First-principles data

| Formula | Space group | System | Method | Volume [Å³/atom] | experiment |
|---|---|---|---|---|---|
| MoSe2 | Pa-3 | at 3 GPa | SevenNet-l3i5 (machine-learned potential) | 20 | - |
| wurtzite AlN | - | +0.75% (0001) biaxial strain | SevenNet-l3i5 (machine-learned potential) | 11 | unstrained AlN (P63mc): volume = 10.43 Å³/atom (diffraction) |
| MoWCSi | No. 156 | - | LDA | 12 | - |
| orthorhombic RuB₂ | - | ε_[001] = +1%, uniaxial | MACE-MPA-0 (machine-learned potential) | 9 | unstrained RuB2 (Pmmn): volume = 8.97 Å³/atom (diffraction) |
| barium copper telluride Ba₂CuTe₃ | No. 174 | at 6 GPa | PBEsol | 35 | - |
| titanium tungsten germanide Ti₃WGe₈ | No. 38 | - | r²SCAN | 16 | - |
| PtTe | R-3m | -2% biaxial strain in the (0001) plane | PBE+D3(BJ) | 22 | unstrained PtTe (R-3m): volume = 22.65 Å³/atom (diffraction) |
| scandium indium nitride Sc₂InN₃ | No. 164 | - | PET-OMat-S (machine-learned potential) | 12 | - |